PBE+D3(BJ) gives SO6I2 (C2/c) (shear strain of +2.25% between the [010] and [100] directions) a strain-induced change in total energy of 1.035 meV/atom and a shearing stress of 0.887 GPa.
r²SCAN+D3(BJ) predicts that ZnTe (F-43m) (-1% biaxial strain in the (001) plane) has a mean atomic volume of 27.8 Å^3/atom. In experiments on unstrained ZnTe (F-43m), the volume is 28.22 Å³/atom (diffraction).
HSE03 gives AgCrS2 (R3m) (ε_[0001] = +2%, uniaxial) a magnetic moment of 0.75 Bohr magnetons per atom.
GGA-PBEsol gives CaSrZrSnO6 (P4/mmm) a theoretical VBM–CBM gap of 2.09 eV.